Computed values

cadmium zinc telluride Cd₇ZnTe₈ [F-43m], free carriers (electrons) | HSE06+SOC | thermopower at 900 K for a doping level of 1e+18 cm⁻³ -354 μV K⁻¹ | thermopower at 900 K for a doping level of 1e+19 cm⁻³ -173 μV K⁻¹
Ca₂B₂O₅ (dicalcium diborate) [P2₁/c], free carriers (electrons) | r2SCAN+SOC | thermopower at 900 K for a doping level of 1e+18 cm⁻³ -558 μV K⁻¹ | thermopower at 900 K for a doping level of 1e+19 cm⁻³ -361 μV K⁻¹ | thermopower at 900 K for a doping level of 1e+21 cm⁻³ -56 μV K⁻¹
barium hafnium titanium oxide Ba₄Hf₃TiO₁₂ [Amm2], temperature: 300 K | DFT (r2SCAN) | frequency ω at which the normalized cumulative κL reaches 50% 88 cm-1 | frequency ω at which the normalized cumulative κL reaches 90% 302 cm-1
bismuth manganese palladium oxide Bi₂MnPdO₆ [R3] | r2SCAN+U and HSE06 | highest infrared-active longitudinal optical mode frequency 571 cm-1
alpha-quartz-type gallium(III) arsenate | DFT (r2SCAN) | elastic stiffness constant C11 54.9 GPa | elastic stiffness constant C12 22.5 GPa | elastic stiffness constant C13 24.2 GPa | elastic stiffness constant C33 98.6 GPa | elastic stiffness constant C44 28.3 GPa | elastic stiffness constant C14 -0.5 GPa; vs expt.: C11 59.32 GPa (single crystal, Brillouin spectroscopy), C12 21.1 GPa (single crystal, Brillouin spectroscopy), C33 103.5 GPa (single crystal, Brillouin spectroscopy), C44 30.7 GPa (single crystal, Brillouin spectroscopy)
Rb₃BAs₂ [C2/c], free carriers (electrons) | r2SCAN+SOC | thermopower at 900 K for a doping level of 1e+18 cm⁻³ -667 μV K⁻¹ | thermopower at 900 K for a doping level of 1e+19 cm⁻³ -469 μV K⁻¹ | thermopower at 900 K for a doping level of 1e+20 cm⁻³ -276 μV K⁻¹ | thermopower at 900 K for a doping level of 1e+21 cm⁻³ -97 μV K⁻¹
BaSrTi2O6 [P4/mmm], holes | r2SCAN+SOC | thermopower at 600 K for a doping level of 1e+18 cm⁻³ 810 μV K⁻¹ | thermopower at 600 K for a doping level of 1e+19 cm⁻³ 612 μV K⁻¹ | thermopower at 600 K for a doping level of 1e+20 cm⁻³ 414 μV K⁻¹ | thermopower at 600 K for a doping level of 1e+21 cm⁻³ 220 μV K⁻¹
ScOCl (scandium oxide chloride) [Pmmn], holes in the valence band | r2SCAN+SOC | thermopower at 600 K for a doping level of 1e+18 cm⁻³ 808 μV K⁻¹ | thermopower at 600 K for a doping level of 1e+19 cm⁻³ 610 μV K⁻¹ | thermopower at 600 K for a doping level of 1e+20 cm⁻³ 412 μV K⁻¹ | thermopower at 600 K for a doping level of 1e+21 cm⁻³ 224 μV K⁻¹
IrSn2 [Fm-3m] | PBEsol+SOC | temperature coefficient of resistivity at 300 K 0.35 % per K | resistivity ρ at T = 77 K 3.5 micro-ohm cm | lowest 8 nm nanowire resistivity among the three axes at 300 K 30 micro-ohm cm | electronic mean free path λ at T = 300 K weighted by contribution to the current 7.3 nm | Drude lifetime τD at T = 300 K 9.2 fs | κe (Wiedemann–Franz, 300 K) 40 W/m·K
beryllium tin phosphide BeSnP₂ [I-42d] | DFT (r2SCAN) | largest linear electro-optic coefficient 1.26 pm/V | largest EO figure of merit n³r 40.0 pm/V | largest electro-optic n³r normalised to the permittivity along the field 3.39 pm/V
LaNiAg intermetallic [Cmcm] | DFT (r2SCAN) | superconducting transition temperature for μ* = 0.10 1.5 K | superconducting transition temperature for μ* = 0.16 0.48 K
ErNiGa2 [Cmcm] | DFT (r2SCAN) | mean on-site interatomic force constant (IFC) for Er 121 N/m | mean on-site interatomic force constant (IFC) for Ni 117 N/m | mean on-site interatomic force constant (IFC) for Ga 113 N/m